Simulation summary

According to PBE, La2Mn13Fe4B2 (space group C2/m) has a ΔH$_{f}$ of 0.05 eV atom⁻¹. According to PBE, HgCdTe$_{2}$ (space group #115) has a ΔH$_{f}$ of -0.33 eV atom⁻¹. According to optB88-vdW, HfSiC2 (space group P3m1) (remark: doubtful: it includes the strain energy of another functional's geometry) has a ΔH$_{f}$ of -0.25 eV atom⁻¹. At the PBE level, WTi2VSi4 (space group Pmm2) shows a ΔH$_{f}$ of -0.35 eV atom⁻¹. At the PET-OMat-S (machine-learned potential) level, BiMoN$_{3}$ (space group #99) shows a ΔH$_{f}$ of 0.10 eV atom⁻¹. At the MACE-MPA-0 (machine-learned potential) level, N-melilite (Y$_{2}$Si$_{3}$N$_{4}$O$_{3}$) shows a ΔH$_{f}$ of -2.19 eV atom⁻¹. At the PBE level, Ag6GeWS8 (space group Pm) (remark: doubtful: it includes the strain energy of another functional's geometry) shows a ΔH$_{f}$ of -0.23 eV atom⁻¹. According to r2SCAN, Ba4CaZr5O15 (space group Cmmm) has a ΔH$_{f}$ of -3.56 eV atom⁻¹. According to PBE+D3(BJ), NbReS$_{2}$Se$_{2}$ (space group #156) has a ΔH$_{f}$ of -0.66 eV atom⁻¹. According to SCAN, Hf$_{3}$NbO$_{8}$ (space group #65) (remark: doubtful: it includes the strain energy of another functional's geometry) has a ΔH$_{f}$ of -3.48 eV atom⁻¹. At the PBEsol level, AlGaS3 (space group C2/m) shows a ΔH$_{f}$ of -0.79 eV atom⁻¹. At the PBE level, Mo$_{3}$RuPt$_{2}$Si$_{3}$ (space group #156) shows a ΔH$_{f}$ of -0.14 eV atom⁻¹. According to LDA, CaNSe$_{3}$ (space group #148) (remark: doubtful: it includes the strain energy of another functional's geometry) has a ΔH$_{f}$ of -0.38 eV atom⁻¹. At the PET-OMAD-S (machine-learned potential) level, InGa$_{3}$N$_{4}$ (space group #221) shows a ΔH$_{f}$ of 0.00 eV atom⁻¹. According to WC, Ti$_{2}$N$_{2}$O (space group #36) (remark: doubtful: it includes the strain energy of another functional's geometry) has a ΔH$_{f}$ of -1.84 eV atom⁻¹. According to MACE-MPA-0 (machine-learned potential), TiTeSe (space group P3m1) (remark: doubtful: it includes the strain energy of another functional's geometry) has a ΔH$_{f}$ of -0.93 eV atom⁻¹. According to optB88-vdW, AlB2-type niobium diboride (remark: doubtful: it includes the strain energy of another functional's geometry) has a ΔH$_{f}$ of -0.69 eV atom⁻¹. When it is measured, the formation enthalpy is -246.9 kJ/mol, or -0.853 eV/atom (hexagonal). According to r2SCAN+D3(BJ)-ATM, Al2SbBr (space group Cm) (remark: doubtful: it includes the strain energy of another functional's geometry) has a ΔH$_{f}$ of -0.24 eV atom⁻¹. At the LDA level, Hg$_{3}$Li (space group #194) (remark: doubtful: it relaxed to a cell whose proportions differ from the given one's by over 8%) shows a ΔH$_{f}$ of -0.37 eV atom⁻¹. As measured, Hg3Li (P63/mmc) has a formation enthalpy of -112.1 kJ/mol, or -0.2905 eV/atom (291 K, thermochemical data quoted from Bichowsky and Rossini). At the PBE level, KZn2Ga2 (space group P4/nmm) shows a ΔH$_{f}$ of -0.04 eV atom⁻¹. According to PBE+D3(BJ), In3Ga4AlTe8 (space group P3m1) has a ΔH$_{f}$ of -0.28 eV atom⁻¹. According to PBE, Sr$_{2}$CdTeO$_{6}$ (space group #12) (remark: doubtful: it includes the strain energy of another functional's geometry) has a ΔH$_{f}$ of -1.93 eV atom⁻¹. At the PET-OMAD-S (machine-learned potential) level, TaNb$_{2}$WC$_{2}$ (space group #156) (P3m1 ordered phase, 30% dissimilar pairs) shows a ΔH$_{f}$ of -0.46 eV atom⁻¹. At the revTPSS level, C16 Zr$_{2}$Rh (remark: doubtful: it includes the strain energy of another functional's geometry) shows a ΔH$_{f}$ of -0.54 eV atom⁻¹.